Computed values

2H-SnS2 (space group P-3m1), -3.6% biaxial strain in the (0001) plane; PET-OMat-S+D3(BJ) (machine-learned potential); volume: 22.0 Å³ per atom
Ni<sub>2</sub>CoPtGe<sub>2</sub>Si<sub>2</sub> (space group Pm, no. 6), -1% biaxial strain in the (010) plane; PET-OMat-S (machine-learned potential); volume: 13.6 Å³ per atom
VNbRu<sub>2</sub>N<sub>4</sub> (space group Cm, no. 8); PET-OMAD-S (machine-learned potential); volume: 9.7 Å³ per atom
Sn<sub>2</sub>Rb<sub>2</sub>Cl<sub>3</sub>I<sub>3</sub> (space group Pmmm, no. 47); PET-OMat-S (machine-learned potential); volume: 42.3 Å³ per atom
Cu<sub>2</sub>MgSr<sub>2</sub>Bi<sub>2</sub>O<sub>8</sub> (space group I4/mmm, no. 139), at 3 GPa; PBE+D3; volume: 13.7 Å³ per atom
δ1-MoN; DFT (PBEsol); volume: 9.9 Å³ per atom; vs experiment: MoN (P63mc): volume 10.01 Å³/atom (diffraction)
InF<sub>3</sub> (space group R-3c, no. 167); DFT (PBEsol); volume: 15.0 Å³ per atom; vs experiment: volume 15.19 Å³/atom (diffraction)
Au3In2 (space group P-3m1); DFT (PBE); volume: 22.0 Å³ per atom